Computed values

## monoclinic Pb4S2SeTe (Pm)
PET-OMAD-S (machine-learned potential) results
V/N: 29.1 Å³/atom

## hexagonal WAs (P6_3mc)
MACE-MPA-0 (machine-learned potential) results
V/N: 17.3 Å³/atom

## BaSrTiRuO6 (P4mm), 1 + 1 superlattice
GGA-PBE results
V/N: 12.7 Å³/atom

## rhombohedral HgZnSeS (R3m), 4/4 superlattice
PBEsol+D3 results
V/N: 23.7 Å³/atom

## orthorhombic AlGaPAs (Pmm2), 3/3 superlattice
GFN1-xTB (tight binding) results
V/N: 22.2 Å³/atom

## orthorhombic AlInGaP2As (Pmm2), 1/1 superlattice
GGA-PBE results
V/N: 23.5 Å³/atom

## trigonal HfSeS (P-3m1), 2/2 superlattice
PBE+D3(BJ) results
V/N: 22.9 Å³/atom

## tetragonal HfBiZn (P4/mmm), 1/1 superlattice
PET-OMat-S (machine-learned potential) results
remark: doubtful: it relaxed to a cell whose proportions differ from the given one's by over 8%
V/N: 23.8 Å³/atom

## ZB gallium monoarsenide
GGA-PBE results
V/N: 23.7 Å³/atom
lab value: volume = 22.59 Å³/atom (diffraction)

## Cr3Si-type Nb3Sb
GGA-PBE results
V/N: 18.5 Å³/atom
lab value: volume = 18.24 Å³/atom (diffraction)

## calcite-type indium(III) borate
GGA-PBEsol results
V/N: 10.5 Å³/atom
lab value: volume = 10.36 Å³/atom (296 K, diffraction)

## hexagonal TaInSe2 (P-6m2)
AM05 results
V/N: 23.4 Å³/atom

## tetragonal La2Bi (I4/mmm)
PET-OMAD-S (machine-learned potential) results
V/N: 33.1 Å³/atom

## orthorhombic Ti2SiPb (Pmmm)
PET-MAD-S 1.6 (machine-learned potential) results
remark: doubtful: the cell's symmetry or starting geometry may have kept it from a lower structure
V/N: 17.9 Å³/atom

## monoclinic HfNbO4 (P2_1)
GGA-PBE results
V/N: 11.3 Å³/atom

## hexagonal V4Ga2PN (P-6m2), 2/2 superlattice
GGA-PBE results
V/N: 13.3 Å³/atom

## InAlO3 (R3c)
GGA-PBE results
V/N: 10.5 Å³/atom

## rhombohedral ScY2GaN4 (R-3m)
SevenNet-l3i5 (machine-learned potential) results
V/N: 12.7 Å³/atom

## CdHg2Zn3Se3S3 (Cm), 2 + 2 superlattice
r²SCAN results
V/N: 24.2 Å³/atom

## SnPbSi2CGe3 (Pmm2), 1 + 1 superlattice
MACE-MPA-0 (machine-learned potential) results
V/N: 22.2 Å³/atom

## trigonal BaSrPt2As2 (P-3m1)
GGA-PBE results
V/N: 25.7 Å³/atom

## monoclinic HfTiNb2N4 (P2/m)
GGA-PBEsol results
V/N: 10.4 Å³/atom

## VNbCN (Pm)
MACE-MPA-0 (machine-learned potential) results
V/N: 10.3 Å³/atom

## tetragonal FeMo (P4/mmm), 3/3 superlattice
EAM (force field) results
V/N: 13.8 Å³/atom